At the DFT (r2SCAN) level, the Te_As defect (site 1 of 2) in Ga4As3Bi (C2) (substitution level 1/18) shows a lattice constant a of 8.295 Å, a lattice constant b of 11.78 Å, a lattice constant c of 4.157 Å, a mean distance from the doped site to its 4 nearest neighbours of 2.747 Å and a change in volume per atom of 1.710 %.
According to DFT (r2SCAN), the Ga_Ge defect (next to 3 In) in Ba3In2Ge4 (C2/m) (substitution level 1/12) has a lattice constant a of 13.27 Å, a lattice constant b of 4.490 Å, a lattice constant c of 9.478 Å, a mean distance from the doped site to its 3 nearest neighbours of 2.755 Å and a change in volume per atom of 0.089 %.
At the DFT-PBEsol level, AuSn4Sb (C2/c) shows a lattice constant a of 6.015 Å, a lattice constant b of 17.37 Å, a lattice constant c of 5.876 Å, a density of 8.585 g/cm³, a mean distance to the nearest neighbour of 2.845 Å and a β of the conventional cell of 90.03 °.
At the DFT (r2SCAN) level, LaRu2Si2N (I4/mmm) shows a lattice constant a of 4.104 Å, a lattice constant c of 11.42 Å, a density of 7.101 g/cm³, a mean distance to the nearest neighbour of 2.131 Å and a shortest distance between two atoms of 1.735 Å.
At the DFT (r2SCAN) level, Ca6PdAu5 (C2/m) shows a lattice constant a of 5.075 Å, a lattice constant b of 15.22 Å and a lattice constant c of 7.187 Å.
Measurements on ZnN4H8Cl2 (C2/m) find a = 8.99, b = 7.92, c = 4.13 Å (diffraction, on the paper's own axes). At the hybrid DFT (HSE06) level, ZnN4H8Cl2 (C2/m) shows a lattice constant a of 9.008 Å, a lattice constant b of 8.204 Å and a lattice constant c of 4.163 Å.
According to DFT (r2SCAN), Mn substituting for Ni in L12 PtNi3 (Pm-3m) (1 in 24) has a lattice constant a of 3.632 Å, a mean distance from the doped site to its 12 nearest neighbours of 2.587 Å and a change in volume per atom of 0.752 %.
At the DFT (r2SCAN) level, the Al_Co defect in CuCoSnS4 (Imma) (substitution level 1/4) shows a lattice constant a of 7.035 Å, a lattice constant b of 7.179 Å, a lattice constant c of 10.03 Å, a mean distance from the doped site to its 6 nearest neighbours of 2.435 Å and a change in volume per atom of 1.509 %.
According to r²SCAN+rVV10, NbMoSe2Te2 (P-6m2) has a lattice constant a of 3.502 Å and a lattice constant c of 13.48 Å.
At the DFT (r2SCAN) level, PtCu8 (I4/mmm) shows a lattice constant a of 7.682 Å and a lattice constant c of 3.650 Å.
According to DFT (r2SCAN), LaAu6 (C2/c) has a lattice constant a of 7.902 Å, a lattice constant b of 7.927 Å and a lattice constant c of 9.121 Å.
At the DFT (r2SCAN) level, Ba2WInO6 (Fm-3m) shows a lattice constant a of 8.262 Å.